Ge1 Pd8 Sn1 (C2/m, no. 12) by HSE06 -> formation enthalpy -0.44 eV/atom
GaAl2P3 (Imm2) by revM06 -> calculated minimum direct band gap 3.933 eV
A15 V3Ir (Pm-3n, no. 223), [001]–[110] shear strain: +1.5% by HSE06 -> average DOS within approximately ±0.2 eV of the Fermi level 0.343 states/eV per atom, strain energy 1.195 meV/atom, shearing stress 1.894 GPa
Mg2 Si1 (P-62m, no. 189) by PBEsol -> compression modulus 60 GPa; vs lab value: Mg2 Si1 (Fm-3m): bulk modulus = 55 GPa
Li2 Na1 P2 Y1 (P-3m1, no. 164) by PBEsol (remark: without LO-TO splitting) -> highest optical phonon frequency at Γ 446 1/cm
C2 K1 Pd1 Rb1 (P3m1, no. 156) by LDA -> lowest optical phonon frequency at Γ (imaginary shown as negative) 44.90 1/cm
C3 Si3 Sn2 (Pm, no. 6) by PBEsol -> calculated band gap E_g 0.00 eV
BeAg2I4 (I-42m) by LDA -> average electron effective mass 0.23 mₑ
FeSi-type RuSi (P2_13, no. 198), [110] axis strained uniaxially by -1% by HSE06 (remark: without LO-TO splitting) -> highest optical phonon frequency at Γ 465 1/cm
Ga1 Ni2 Pt1 (I-4m2, no. 119) by MACE-MPA-0 (machine-learned potential) (remark: without LO-TO splitting) -> highest optical phonon frequency at Γ 219 1/cm
Al1 As2 Bi2 In3 (P3m1, no. 156), using the In3AlAs2Sb2 cell parameters by TPSS -> average DOS within approximately ±0.2 eV of the Fermi level 0.117 states/eV per atom
Co3 Si1 (Fm-3m, no. 225) by HSE06 -> calculated band gap E_g 0.00 eV; vs lab value: Co3 Si1 (phase not stated): band gap = 0 eV (metallic, no gap)
N1 Zr1 (R3m, no. 160) by r2SCAN+SOC -> cell volume per atom 12.3 Å³ per atom; vs lab value: N1 Zr1 (Fm-3m): volume = 11.99 Å³/atom (diffraction)
Ba2 K1 O1 Sb1 (P4/mmm, no. 123) by HSE06 -> formation enthalpy -1.60 eV/atom
Al1 W1 (P-1, no. 2) by LDA -> average DOS within approximately ±0.4 eV of the Fermi level 0.502 states/eV per atom
Cd2 Mg2 S1 Se3 (P3m1, no. 156) by r2SCAN+D3(BJ) -> reciprocal of the direction-averaged inverse hole effective mass 0.471 mₑ
Mo1 Nb4 (P-1, no. 2) by HSE06 -> average DOS within approximately ±0.4 eV of the Fermi level 0.913 states/eV per atom
Hf1 Mo1 S2 Te2 (P-6m2, no. 187) by rVV10 -> compression modulus 42 GPa
Mg1 Pt2 (P-62m, no. 189) by r²SCAN -> intrinsic resistivity at 300 K 8.2 micro-ohm cm
TiPtO4 (I41md) by r²SCAN -> formation enthalpy -1.96 eV/atom
Rb4 S1 Se1 (P4/mmm, no. 123), ε_biax = +1% in the (001) plane by GAM -> static dielectric constant 6.5
Sr3AsFBr2 (P4/mmm) by r²SCAN -> reciprocal of the direction-averaged inverse hole effective mass 0.440 mₑ
K3 Na1 S2 (P-4m2, no. 115) by HSEsol -> calculated minimum direct band gap 3.221 eV
C1 Ga2 O1 (R-3m, no. 166), using the Al2CO cell parameters by r²SCAN (remark: without LO-TO splitting) -> highest optical phonon frequency at Γ 766 1/cm